Calculated properties

Crystal & Space group & Case & Functional & Remark & Result & measured \\
\hline
AlB3N4 & Imm2 & - & PBE+D3(BJ) & - & longest Al–X distance (X = first-shell neighbor) 1.696 angstrom & - \\
CdTe & - & - & Stillinger-Weber (force field) & - & atomic volume 34.4 Å3/atom & volume 34.01 Å³/atom (diffraction) \\
Li8O6Pb & R-3 & under 2.5 GPa pressure & r²SCAN & - & atomic volume 8.9 Å3/atom & Li8O6Pb (R-3) at ambient pressure: volume 9.24 Å³/atom (diffraction) \\
N2NbTi & P-6m2 & - & PET-OMAD-S (machine-learned potential) & - & lowest q = 0 optical phonon frequency ν_opt (minus sign if imaginary) 199.6 cm^-1 & - \\
O6PbSrZr2 & P4/mmm & with the lattice vectors of BaSrZr2O6 & PBEsol & doubtful & electron effective mass 0.83 mₑ & - \\
ordered Ca2Sb0.5As0.5 & I4mm & - & r²SCAN & - & formation energy -1.08 eV per atom & - \\
BiFeO3 & R3c & - & MACE-MPA-0 (machine-learned potential) & not the ground state & atomic volume 13.1 Å3/atom & volume 12.40 Å³/atom (10 K, diffraction) \\
3C-CSi & - & sheared by +3.6% between the [001] and [110] axes & GW (G₀W₀@PBE) & - & theoretical electronic band gap 2.03 eV & unstrained CSi (3C, F-43m): band gap 2.36 eV (298 K) \\
3R-Se2Ta & R3m & - & r2SCAN+D3(BJ) & - & formation energy -0.92 eV per atom & - \\
ordered SnS0.5Se0.5 & R-3m & under 2 GPa pressure & HSE06@PBE & doubtful: the gap is so narrow that the bands may be crossed or inverted & theoretical minimum direct band gap 0.142 eV & - \\
SrAl2HfO6 & P4/mmm & - & r²SCAN & - & atomic volume 10.0 Å3/atom & - \\
Mg2AuAg & Fm-3m & - & LDA & - & electronic density of states near the Fermi level (within about 0.2 eV) 0.260 states/eV per atom; avg. Fermi velocity v_F 12.89 10⁵ m/s & - \\
TaWMoP3 & Cm & - & r²SCAN & - & electronic density of states near the Fermi level (within about 0.2 eV) 0.483 states/eV per atom & - \\
Se2Sn & I-42d & - & PBEsol & - & theoretical minimum direct band gap 1.226 eV & Se2Sn (phase not stated): smallest direct gap 1.97 eV (single crystal, 77 K, allowed direct transitions, n-type, optical absorption) \\
I2SSi & C2/m & +3% uniaxial strain parallel to [010] & PBE & - & theoretical electronic band gap 0.00 eV & - \\
In2NP & R3m & - & MACE-MPA-0 (machine-learned potential) & - & atomic volume 20.6 Å3/atom & - \\
ordered MgIn0.5Al1.5O4 & R-3m & biaxially strained by -4.5% in the (10-10) plane & SevenNet-l3i5 (machine-learned potential) & - & ΔE vs. the undeformed cell 46.51 meV per atom; mean in-plane stress σ_∥ (positive = tensile) -16.04 GPa & - \\
Co6Ga2GeMn3 & P-3m1 & -4.5% [11-20] uniaxial strain, lateral dimensions fixed & PBE & doubtful & magnetic moment 1.09 μB per atom & - \\
ReSSe & R3m & - & optB88-vdW & - & lowest q = 0 optical phonon frequency ν_opt (minus sign if imaginary) 159.7 cm^-1 & - \\
ordered CoNi3Si1.5Ge0.5 & P3m1 & - & PBEsol & - & electronic density of states near the Fermi level (within about 0.4 eV) 0.631 states/eV per atom & - \\
ordered CdTe0.25Se0.25S0.5 & Cm & - & PBEsol & - & theoretical electronic band gap 0.33 eV & - \\
D03 Fe3Ga & Fm-3m & spins alternating (110) planes & vdW-DF-cx & doubtful: it includes the strain energy of another functional's geometry & energy relative to the ferromagnetically initialized state 110.8 meV per Fe atom & - \\
CHf4N2 & Cmme & - & PET-OMAD-S (machine-learned potential) & - & G_VRH 124.4 GPa; Young's modulus (Voigt–Reuss–Hill average) 311.9 GPa; VRH Poisson's ratio 0.254; longitudinal sound velocity v_l (polycrystalline) 5.295 km/s; transverse wave speed c_T in a polycrystalline solid 3.040 km/s; Debye temperature derived from elastic moduli 424.4 K & - \\
ordered Sn0.5Ge0.5P & I-42d & - & PET-OMAD-S (machine-learned potential) & - & atomic volume 22.0 Å3/atom & - \\
ordered In0.25Ga0.25Al0.5N & I-4 & under 10 GPa pressure & HSE06@PBE & - & theoretical minimum direct band gap 3.647 eV & - \\
LaP2Pd2 & I4/mmm & biaxially strained by +2.4% in the (001) plane & rev-vdW-DF2 & - & electronic density of states near the Fermi level (within about 0.2 eV) 0.304 states/eV per atom & - \\
AlGaO3 & - & sheet & HSEsol & - & theoretical minimum direct band gap 3.751 eV & - \\
AlGa5P6 & Cm & biaxially strained by +2% in the (001) plane & PBE0@PBE & - & theoretical minimum direct band gap 2.738 eV & - \\
AlN3ScY & Imm2 & - & r²SCAN & - & theoretical electronic band gap 0.98 eV & - \\
ordered Hf0.5Zr1.5Cu & P2/m & sheared by +3% between the [001] and [010] axes & PBE & - & mean NN distance 2.826 angstrom; smallest first-neighbour distance of copper 2.810 angstrom; longest Cu–X distance (X = first-shell neighbor) 3.264 angstrom & - \\
MoSSe & P-6m2 & - & LDA & - & theoretical electronic band gap 0.66 eV & MoSSe (P3m1): optical gap 1.78 eV (film, 1 layer, 0 K, photoluminescence of the neutral exciton) \\
AlAs3Ga2 & P3m1 & - & PBEsol & - & atomic volume 22.7 Å3/atom & - \\